Simulation summary

Calculations on In3AlN3P in P3m1 with WC yield a computed band gap of 0.00 eV. With GGA-PBEsol, we obtain for orthorhombic Hf5Pb in #65 a density of states within about 0.2 eV of the Fermi level of 0.906 states/eV per atom. Measurements on NiGe (Pnma) find a volume of 13.40 Å³/atom (diffraction). Calculations on cubic NiGe in #221 with CHGNet 0.3.0 (machine-learned potential) (remark: doubtful: it relaxed to a cell whose proportions differ from the given one's by over 8%) yield a volume of 13.2 Å³/atom. With r²SCAN, we obtain for trigonal TaOsAgO6 in #149 (+2% biaxial strain in the (0001) plane, other dimensions held) a density of states within about 0.2 eV of the Fermi level of 0.249 states/eV per atom, a spin polarisation near the Fermi level of 99.74 %, a largest spin moment on one atom of 1.598 μB, an energy relative to the unstrained cell of 9.652 meV/atom and a mean in-plane stress, positive in tension of 6.437 GPa.